NbFeGe in Pnma, (010) surface, 9.5 Å film by DFT-PBEsol -> magnetic moment 0.32 μB per atom
Sc$_2$SnGeSb$_2$Te$_8$ in Pm by rev-vdW-DF2 -> hole mass (harmonic mean over directions) 0.246 m_e, energy of mixing from ScSnSbTe4 and ScGeSbTe4 in the R3m structure 2.766 meV/atom
Rh$_3$NiGa$_2$ in P4/mmm, (1 1 0)-oriented surface, 6.3 Å film by PBEsol+DMFT -> largest lasting moment of a d shell in the paramagnet 0.605 μB, largest instantaneous moment of a d shell 1.208 μB, mass enhancement of the quasiparticles 1.743
Sc$_8$CAs$_3$S$_3$ in R$\bar{3}$m, Ge substituting for As, 1 in 6 by DFT-r2SCAN -> lattice constant a 7.429 Å, lattice constant c 18.45 Å, mean distance from the doped site to its 6 nearest neighbours 2.652 Å, change in volume per atom 0.300 %
Rb2MgClBr3 in Immm by PET-OMAD-S (machine-learned potential) -> formation energy -1.83 eV per atom
MgTi$_2$C in R$\bar{3}$m, (11$\bar{2}$0)-oriented surface, 7.7 Å film by DFT-r2SCAN -> mean distance to the nearest neighbour 2.290 Å, distance between the film's outermost nuclei 6.149 Å, shortest distance between two atoms 1.962 Å
CoNi$_2$Zn in P4/mmm, (1 1 0)-oriented surface, 5.3 Å film by optPBE-vdW -> density of states within about 0.2 eV of the Fermi level 1.073 states/eV per atom, spin polarisation near the Fermi level -61.83 %, largest spin moment on one atom 1.934 μB
Cr3W4CN6 in P3m1, V substituting for W (site 3 of 4), 8.33% V by DFT-HSE06 -> density of states within about 0.4 eV of the Fermi level 0.262 states/eV per atom, spin polarisation near the Fermi level 11.83 %, largest spin moment on one atom 2.810 μB
CdHg$_2$Te$_3$ in Pm, Ga substituting for Hg (site 3 of 4), 1 in 8 by SCAN+rVV10 -> computed gap between filled and empty levels 0.000 eV
D022 WNi$_3$, (1 0 0)-oriented surface, 7.1 Å film by HISS+SOC -> computed band gap 0.00 eV
MgMnGe in P4/nmm by DFT-PBEsol -> density of states within about 0.2 eV of the Fermi level 0.547 states/eV per atom, spin polarisation near the Fermi level -19.14 %, largest spin moment on one atom 2.003 μB; vs observed: ordered moment = 2.9 μB (powder, for Mn, 2 K, neutron diffraction)
cubic NaO$_3$Cl, (1 1 0)-oriented surface, 9.3 Å film by HISS -> ionization energy 8.20 eV
La$_6$Sb$_3$As$_2$Te in C2/m by DFT-PBEsol -> density of states within about 0.4 eV of the Fermi level 0.264 states/eV per atom
RuRhCoAl in P3m1, (11$\bar{2}$0)-oriented surface, 5.4 Å film by PBEsol+DMFT -> largest lasting moment of a d shell in the paramagnet 1.628 μB, largest instantaneous moment of a d shell 1.927 μB, mass enhancement of the quasiparticles 3.155
NbIrCu$_4$ in F$\bar{4}$3m, Zn substituting for Cu, 1 in 16 by HISS -> density of states within about 0.4 eV of the Fermi level 0.274 states/eV per atom
AgBi$_2$O$_3$F in P2$_1$/m by DFT-PBEsol (remark: without LO-TO splitting) -> highest zone-center phonon 541 cm⁻¹
TaNbSi, (110) surface slab, about 9 Å thick ({112} on the underlying tetragonal axes) by DFT-r2SCAN -> computed band gap 0.00 eV
AgAt in F-43m by DFT-r2SCAN -> volume 38.7 Å³ per atom
LiNb$_3$O$_8$ in P2$_1$/c by DFT-r2SCAN -> mean electronic relative permittivity 5.161, long-wavelength refractive index (mean over directions) 2.272
ordered Sn$_{0.5}$Si$_{0.5}$ in P2$_1$ by r²SCAN+rVV10 -> median energy of the optical transitions 2.421 eV
Hf$_5$Se$_4$ in I4/m by PET-MAD-S 1.6 (machine-learned potential) -> bulk modulus 85 GPa
Ti$_4$MoIr$_5$ in P4/mmm, (1 1 0)-oriented surface, 6.1 Å film by DFT-r2SCAN -> surface energy 2.58 J/m²
WRhNi6 in I4/mmm, (100) surface, 5.5 Å film by SevenNet-l3i5 (machine-learned potential) -> surface energy 2.36 J/m²
Cu$_2$Ge$_3$O$_8$ in C2/m by HLE16 (remark: not the ground state) -> largest spin moment on one atom 0.492 μB
Hg3Zn2Te5 in R3m, (11-20) surface, 9.0 Å film by N12 -> ionization energy 4.83 eV
D024 TiPt3 in P63/mmc, Re substituting for Pt (site 1 of 2), 1 in 24 by DFT-r2SCAN -> lattice constant a 5.538 Å, lattice constant c 9.047 Å, mean distance from the doped site to its 12 nearest neighbours 2.752 Å, change in volume per atom -0.211 %
Y$_4$InSnC$_2$ in P$\bar{6}$m2 by DFT-PBEsol -> lowest optical phonon at the zone centre (negative if imaginary) 44.26 cm⁻¹
OsAl, (110) surface slab, about 11 Å thick, with Ru for the outermost Os by DFT-PBEsol -> work function 4.81 eV
BaLa$_3$Sr$_4$Zn$_2$ in Amm2 by vdW-DF-cx (remark: doubtful: it includes the strain energy of another functional's geometry) -> energy of mixing from Ba2Sr2Zn and La2Sr2Zn in the I4/mmm structure -25.13 meV/atom
Ta2Pd4Au3 in C2/m by HSEsol -> computed band gap 0.00 eV
RbKS in Pnma, (1 0 0)-oriented surface, 12.2 Å film by N12-SX (remark: doubtful: it includes the strain energy of another functional's geometry) -> surface energy 0.25 J/m²
SrAg$_5$Se$_4$ in Immm, (1 0 0)-oriented surface, 6.3 Å film by PET-OMat-S (machine-learned potential) -> surface energy 0.36 J/m²